HfZrTi2O8 (P2) | HSE06 | theoretical bandgap energy 4.42 eV
NiCu2 (Immm), (110) surface, 10.2 Å slab | r²SCAN | theoretical bandgap energy 0.00 eV
CsInF3 (Fm-3m) | PBE | theoretical bandgap energy 2.58 eV
2H-gallium(II) sulfide, atomically thin sheet, 4 monolayers | PBE0@PBE | theoretical bandgap energy 3.12 eV [lab value: GaS (2H hexagonal, P63/mmc): band gap = 2.7 eV (few layers, 5 layers, spectroscopic imaging ellipsometry)]
WMo2S4TeSe, atomically thin sheet | PBEsol | theoretical bandgap energy 1.68 eV
BiSb3Se2Te4 (Pm), atomically thin sheet, 1L | PBEsol+D3 | theoretical bandgap energy 0.74 eV
Mg3ZnO4 (P4/mmm) | PBEsol | theoretical bandgap energy 2.57 eV
Ga2TeSe (R3m), atomically thin sheet, 2 monolayers | PBE0@PBE | theoretical bandgap energy 2.25 eV [lab value: GaTe0.5Se0.5 (alloy, monoclinic, C2/m): band gap = 1.8 eV (nanostructure, photoluminescence)]
YScN2, film, in (100) orientation,, around 8 Å thick, {110} surface in the parent cubic setting | r2SCAN+rVV10 | theoretical bandgap energy 0.18 eV
GaB3As4 (P-43m) | GW (G₀W₀@PBE) | theoretical bandgap energy 0.99 eV
Sc3InAlN5 (Cm) | PBEsol | theoretical bandgap energy 1.23 eV
HfZr3N4 (Imm2) | PBEsol | theoretical bandgap energy 0.00 eV
silver carbonate (P21/m), (001) surface, 14.8 Å slab | HSE06@PBE | theoretical bandgap energy 2.18 eV [lab value: bulk Ag2CO3 (monoclinic, P21/m): band gap = 2.5 eV]
LiSbTe2 (P-3m1), (11-20) surface, 4.3 Å slab | PBE | theoretical bandgap energy 1.12 eV
CsCl-type iron rhodium, (110) surface, 10.6 Å slab | optB88-vdW | theoretical bandgap energy 0.00 eV
MgZnO2 (P3m1) | HSE06 | theoretical bandgap energy 3.51 eV [lab value: Mg0.5Zn0.5O (alloy): band gap = 4.5 eV (film)]